[GFN1-xTB (tight binding)] InGaPAs [P3m1, #156], pressurized to 2 GPa (remark: without LO-TO splitting): top zone-centre optical mode = 334 cm⁻¹
[GGA-PBE] CsInMoWO8 [P3m1, #156] (remark: without LO-TO splitting): top zone-centre optical mode = 975 cm⁻¹
[GGA-PBE] sinoite (Si2N2O), +3% strain applied along the [010] axis (remark: without LO-TO splitting): top zone-centre optical mode = 1047 cm⁻¹
[SevenNet-l3i5 (machine-learned potential)] NbTaSi4 [Amm2] (remark: without LO-TO splitting): top zone-centre optical mode = 397 cm⁻¹
[SevenNet-0+D3(BJ) (machine-learned potential)] hexagonal GaP (remark: without LO-TO splitting): top zone-centre optical mode = 328 cm⁻¹; vs measured: GaP (zinc blende, F-43m): highest zone-centre phonon = 367 cm⁻¹ (Raman spectroscopy)
[PET-MAD-S 1.6 (machine-learned potential)] NbZr3Si2Ge2 [Pm, #6] (remark: without LO-TO splitting): top zone-centre optical mode = 349 cm⁻¹
[r²SCAN] ZrNbCN [P4/mmm] (remark: without LO-TO splitting): top zone-centre optical mode = 575 cm⁻¹
[GGA-PBEsol] BaSrHf2O6 [Fm-3m] (remark: without LO-TO splitting): top zone-centre optical mode = 841 cm⁻¹
[GGA-PBEsol] NaICl2 [R-3m] (remark: without LO-TO splitting): top zone-centre optical mode = 257 cm⁻¹
[SevenNet-0 (machine-learned potential)] Sr2ZrTiO6 [P4/mmm, #123] (remark: without LO-TO splitting): top zone-centre optical mode = 794 cm⁻¹
[GGA-PBE] ScInGa2N4 [Pm], +4.5% uniaxial strain along [100] (remark: without LO-TO splitting): top zone-centre optical mode = 621 cm⁻¹
[PET-OMAD-S (machine-learned potential)] Ta2NbTiSi4 [Pmm2, #25] (remark: without LO-TO splitting): top zone-centre optical mode = 418 cm⁻¹
[PET-OMat-S (machine-learned potential)] YNi4Al8 [I4/mmm, #139] (remark: without LO-TO splitting): top zone-centre optical mode = 396 cm⁻¹
[r²SCAN] AuCu3-type LaSn3, +2.25% strain applied along the [001] axis (remark: without LO-TO splitting): top zone-centre optical mode = 141 cm⁻¹
[LDA] Sn3SiC4 [P-43m, #215], biaxially strained by -0.8% in the (001) plane (remark: without LO-TO splitting): top zone-centre optical mode = 715 cm⁻¹
[SevenNet-0 (machine-learned potential)] CoTa2 [Fm-3m], on the lattice of CoCu2 (remark: without LO-TO splitting): top zone-centre optical mode = 206 cm⁻¹